DFT results

## Ta-Nb-Ir compound Ta2NbIr (No. 40)
r²SCAN results
a-axis length: 5.160 Å
b lattice parameter: 7.263 Å
c-axis lattice parameter: 7.262 Å
volumetric mass density: 15.79 g/cm³
average distance from each atom to its closest neighbor: 2.642 Å

## Ta-W-Co compound TaWCo6 (No. 123)
r²SCAN results
a-axis length: 3.580 Å
c-axis lattice parameter: 7.155 Å
volumetric mass density: 13.01 g/cm³
average distance from each atom to its closest neighbor: 2.508 Å

## SnSi5C6 (No. 156)
r²SCAN results
a-axis length: 3.159 Å
c-axis lattice parameter: 15.59 Å
volumetric mass density: 4.081 g/cm³
average distance from each atom to its closest neighbor: 1.897 Å

## ordered Sn0.25Si0.25Ge0.5 (No. 156)
r²SCAN results
a-axis length: 4.131 Å
c-axis lattice parameter: 20.25 Å
volumetric mass density: 4.862 g/cm³
average distance from each atom to its closest neighbor: 2.474 Å
shortest Sn–neighbor distance in the first coordination shell: 2.580 Å
largest Sn–ligand distance in the first coordination shell: 2.653 Å

## Ti-W-Al compound Ti3WAl2 (No. 123)
r²SCAN results
a-axis length: 3.235 Å
c-axis lattice parameter: 9.232 Å
volumetric mass density: 6.554 g/cm³
average distance from each atom to its closest neighbor: 2.743 Å
mean nearest-neighbour (NN) distance of titanium for a coordination number of 8: 2.758 Å

## potassium gold selenide (KAuSe2) (No. 127)
r²SCAN results
a-axis length: 7.776 Å
c-axis lattice parameter: 3.694 Å
volumetric mass density: 5.858 g/cm³
average distance from each atom to its closest neighbor: 2.740 Å
lab value: a = 7.699, c = 3.665 Å (diffraction)

## Nb5Ni (Cmmm)
r²SCAN results
a-axis length: 4.571 Å
b lattice parameter: 13.32 Å
c-axis lattice parameter: 3.304 Å
volumetric mass density: 8.640 g/cm³
average distance from each atom to its closest neighbor: 2.723 Å
shortest Ni–neighbor distance in the first coordination shell: 2.721 Å

## Ag3ZnAl6 (P-3m1)
r²SCAN results
a-axis length: 2.928 Å
c-axis lattice parameter: 21.85 Å
volumetric mass density: 5.640 g/cm³
average distance from each atom to its closest neighbor: 2.750 Å

## ordered Sc0.25In0.25Al0.5N (No. 10), pressurized to 6 GPa
r²SCAN results
a-axis length: 5.214 Å
b lattice parameter: 3.036 Å
c-axis lattice parameter: 5.292 Å
volumetric mass density: 5.662 g/cm³
average distance from each atom to its closest neighbor: 2.096 Å
shortest Al–neighbor distance in the first coordination shell: 2.052 Å

## 1T-platinum ditelluride, +1% [11-20] uniaxial strain
r²SCAN results
a-axis length: 4.048 Å
c-axis lattice parameter: 5.479 Å
volumetric mass density: 9.557 g/cm³
average distance from each atom to its closest neighbor: 2.704 Å
shortest Pt–neighbor distance in the first coordination shell: 2.704 Å
largest Pt–ligand distance in the first coordination shell: 2.714 Å
lab value: unstrained PtTe2 (CdI2 type, P-3m1): a = 4.018, c = 5.212 Å; unstrained PtTe2 (moncheite, P-3m1): density = 10.16 g/cm³

## Mn-Fe compound Mn2Fe3 (No. 69)
PBEsol results
a-axis length: 2.768 Å
b lattice parameter: 3.920 Å
c-axis lattice parameter: 19.77 Å
volumetric mass density: 8.587 g/cm³
average distance from each atom to its closest neighbor: 2.385 Å
shortest Mn–neighbor distance in the first coordination shell: 2.364 Å

## LiPF6 (lithium hexafluorophosphate) (No. 225)
HSE06 results
a-axis length: 7.312 Å
volumetric mass density: 2.581 g/cm³
average distance from each atom to its closest neighbor: 1.663 Å
lab value: LiPF6 (R-3): density = 2.84 g/cm³

## cubic caesium cadmium chloride (No. 221)
HSE06 results
a-axis length: 5.287 Å
volumetric mass density: 3.952 g/cm³
average distance from each atom to its closest neighbor: 2.862 Å
lab value: a = 5.2 Å (diffraction); CsCdCl3 (P63/mmc): density = 3.96 g/cm³ (single crystal, measured density)

## VMoF6 (R-3), +1.5% uniaxial strain along [11-20]
HSE06 results
a-axis length: 5.346 Å
c-axis lattice parameter: 13.71 Å
volumetric mass density: 3.808 g/cm³
average distance from each atom to its closest neighbor: 1.954 Å
shortest F–neighbor distance in the first coordination shell: 1.940 Å
largest F–ligand distance in the first coordination shell: 2.048 Å

## VP4 (C2/c)
r²SCAN results
a-axis length: 5.248 Å
b lattice parameter: 10.96 Å
c-axis lattice parameter: 5.847 Å
volumetric mass density: 3.688 g/cm³
average distance from each atom to its closest neighbor: 2.239 Å
∠(a, c) of the conventional cell: 110.6 °
lab value: a = 5.259, b = 10.997, c = 5.879 Å (structure refinement, on the paper's own axes)

## ordered Sn0.1Ge0.3Si0.6 (No. 160), -1.2% (0001) biaxial strain
r²SCAN results
a-axis length: 3.926 Å
c-axis lattice parameter: 49.00 Å
volumetric mass density: 3.847 g/cm³
average distance from each atom to its closest neighbor: 2.389 Å
shortest Si–neighbor distance in the first coordination shell: 2.341 Å
largest Si–ligand distance in the first coordination shell: 2.493 Å

## Sc6O (P-31m), -4.5% uniaxial strain along [0001]
r²SCAN results
a-axis length: 5.760 Å
c-axis lattice parameter: 4.982 Å
volumetric mass density: 3.314 g/cm³
average distance from each atom to its closest neighbor: 2.228 Å
shortest O–neighbor distance in the first coordination shell: 2.228 Å
largest O–ligand distance in the first coordination shell: 2.228 Å

## SbS2 (No. 12), +0.5% (001) biaxial strain
r2SCAN+D3(BJ) results
a-axis length: 13.74 Å
b lattice parameter: 3.943 Å
c-axis lattice parameter: 5.487 Å
volumetric mass density: 4.401 g/cm³
average distance from each atom to its closest neighbor: 2.319 Å
shortest S–neighbor distance in the first coordination shell: 2.062 Å

## magnesium bismuth oxide (MgBi2O6) (No. 136)
r²SCAN results
a-axis length: 4.843 Å
c-axis lattice parameter: 9.761 Å
volumetric mass density: 7.808 g/cm³
average distance from each atom to its closest neighbor: 2.087 Å
shortest O–neighbor distance in the first coordination shell: 2.079 Å
largest O–ligand distance in the first coordination shell: 2.114 Å
lab value: a = 4.826, c = 9.719 Å (powder)

## phi-AgIn2 (I4/mcm), -4.5% biaxial strain in the (110) plane
r²SCAN results
a-axis length: 6.897 Å
c-axis lattice parameter: 5.478 Å
volumetric mass density: 8.646 g/cm³
average distance from each atom to its closest neighbor: 2.861 Å
shortest Ag–neighbor distance in the first coordination shell: 2.739 Å
largest Ag–ligand distance in the first coordination shell: 3.018 Å
lab value: unstrained AgIn2 (CuAl2 type, I4/mcm): a = 6.883, c = 5.615 Å

## La6AsP3Se2 (No. 5), +2.4% (100) biaxial strain
r²SCAN results
a-axis length: 7.342 Å
b lattice parameter: 13.28 Å
c-axis lattice parameter: 7.640 Å
volumetric mass density: 5.512 g/cm³
average distance from each atom to its closest neighbor: 3.026 Å
shortest La–neighbor distance in the first coordination shell: 3.002 Å

## Mg2ZnBN3 (No. 194)
r²SCAN results
a-axis length: 3.444 Å
c-axis lattice parameter: 16.48 Å
volumetric mass density: 3.272 g/cm³
average distance from each atom to its closest neighbor: 1.740 Å

## Al3SbSe2 (No. 71), pressurized to 0.5 GPa
r²SCAN results
a-axis length: 3.914 Å
b lattice parameter: 5.511 Å
c-axis lattice parameter: 11.73 Å
volumetric mass density: 4.734 g/cm³
average distance from each atom to its closest neighbor: 2.706 Å
⟨d⟩ from the Al site to its 6 NNs: 2.763 Å

## indium gallium sulfide (InGaS3) (No. 36)
r2SCAN+D3(BJ) results
a-axis length: 3.763 Å
b lattice parameter: 19.23 Å
c-axis lattice parameter: 6.154 Å
volumetric mass density: 4.188 g/cm³
average distance from each atom to its closest neighbor: 2.327 Å
mean nearest-neighbour (NN) separation for sulfur: 2.288 Å
lab value: a = 3.811, b = 19.06, c = 6.194 Å (on the paper's own axes)

## AsSeCl (No. 12), pressurized to 1 GPa
rVV10 results
a-axis length: 12.29 Å
b lattice parameter: 3.763 Å
c-axis lattice parameter: 6.511 Å
volumetric mass density: 4.273 g/cm³
average distance from each atom to its closest neighbor: 2.656 Å
shortest Se–neighbor distance in the first coordination shell: 2.587 Å

## calcium iridium aluminum silicide (CaIrAl4Si2) (No. 123)
r²SCAN results
a-axis length: 4.144 Å
c-axis lattice parameter: 8.363 Å
volumetric mass density: 4.583 g/cm³
average distance from each atom to its closest neighbor: 2.548 Å

## Cu2CdGeSTe3 (No. 8)
r²SCAN results
a-axis length: 8.487 Å
b lattice parameter: 8.518 Å
c-axis lattice parameter: 7.126 Å
volumetric mass density: 5.757 g/cm³
average distance from each atom to its closest neighbor: 2.440 Å
∠(a, c) of the conventional cell: 125.5 °

## OF2 (I41/amd), at 2 GPa
HSE06+D3 results
remark: doubtful: two programs disagree under rVV10
a-axis length: 6.878 Å
c-axis lattice parameter: 7.189 Å
average distance from each atom to its closest neighbor: 1.390 Å
shortest F–neighbor distance in the first coordination shell: 1.390 Å
largest F–ligand distance in the first coordination shell: 1.390 Å
ΔV/V: -17.96 %

## In3GaS6 (R3)
r²SCAN results
a-axis length: 6.491 Å
c-axis lattice parameter: 17.45 Å
volumetric mass density: 4.746 g/cm³
average distance from each atom to its closest neighbor: 2.502 Å

## Ag2CdSiSe4 (No. 121), +1% [001] uniaxial strain
HSE06 results
a-axis length: 5.819 Å
c-axis lattice parameter: 12.28 Å
volumetric mass density: 5.367 g/cm³
average distance from each atom to its closest neighbor: 2.434 Å
shortest Se–neighbor distance in the first coordination shell: 2.291 Å
largest Se–ligand distance in the first coordination shell: 2.688 Å

## CoIrGe2 (Pmn21), -1% uniaxial strain along [010]
r²SCAN results
a-axis length: 3.507 Å
b lattice parameter: 5.341 Å
c-axis lattice parameter: 6.174 Å
volumetric mass density: 11.38 g/cm³
average distance from each atom to its closest neighbor: 2.401 Å
shortest Ir–neighbor distance in the first coordination shell: 2.406 Å

## ordered Cs0.5Rb0.5LaO2 (No. 187)
r²SCAN results
a-axis length: 3.749 Å
c-axis lattice parameter: 13.43 Å
volumetric mass density: 5.691 g/cm³
average distance from each atom to its closest neighbor: 2.617 Å